optB86b-vdW gives CuBa2O2F in #166 (remark: doubtful) a mean electron mass of 0.97 m_e.
N12-SX gives TiTe2 in P63mc a theoretical band gap of 0.0 eV. As measured, TiTe2 (P-3m1) has a band gap of 0 eV (metallic, no gap).
r²SCAN gives Al2CuAg in #119 a resistivity from phonons at 300 K (in the basal plane) of 8.349 μΩ cm, a resistivity from phonons at 300 K (along c) of 10.39 μΩ cm, an electron-phonon coupling constant λ of 0.446 and an electrons' mean free path at 300 K of 10.28 nm.
HSE06 predicts that GaZnPdSr in #160 has a density of states within about 0.2 eV of the Fermi level of 0.414 states/eV per atom and a mean Fermi velocity of 5.912 10⁵ m/s.
LDA predicts that Rb2NaTa3O9 in P-3m1 has a volume of 13 Å³/atom.
r²SCAN predicts that AlGa2In3P6 in #21 has a lowest optical phonon at the zone centre (negative if imaginary) of 78.29 cm⁻¹, a mean lattice thermal conductivity at 300 K of 37.30 W/(m K) and a mean lattice thermal conductivity at 300 K with a single isotope of each element of 37.80 W/(m K).
r²SCAN gives In3Al2P2Sb3 in R3m (+3% uniaxial strain along [1-100]) an energy relative to the unstrained cell of 5.150 meV/atom and a uniaxial stress, positive in tension of 2.003 GPa.
HISS gives CdInAlSe3Te in P1 (+1.2% uniaxial strain along [100]) a theoretical band gap of 2.5 eV.
r²SCAN predicts that Zn4CuAu2 in #166 has a volume of 16 Å³/atom.
MGGAC gives chalcopyrite AlAgS2 in #122 (under biaxial strain of -1.2% in the (110) plane) a theoretical smallest direct gap of 3.055 eV. In the lab, unstrained AlAgS2 (I-42d) shows a band gap of 3.13 eV (single crystal, room-temperature gap).
PBEsol predicts that In4SiGe3O14 in #166 (remark: without LO-TO splitting) has a top optical phonon of 823 cm-1.
HSE06 predicts that TlAlP2 in #122 has a theoretical smallest direct gap of 1.727 eV.
PBEsol gives K2PdCl4 in P4/mmm a lowest optical phonon at the zone centre (negative if imaginary) of 79.42 cm⁻¹ and a lattice thermal conductivity along the c axis at 300 K of 0.623 W/(m K).
r²SCAN predicts that MgBeSe2 in #122 has a hole mass (harmonic mean over directions) of 0.568 m_e.
HSE06 gives Ag2Au2SnPbO4 in C2 (-0.5% biaxial strain in the (001) plane) a theoretical smallest direct gap of 1.790 eV.
vdW-DF-C09 predicts that AuPd3Ca2 in #166 has an energy of formation of -0.7 eV/atom.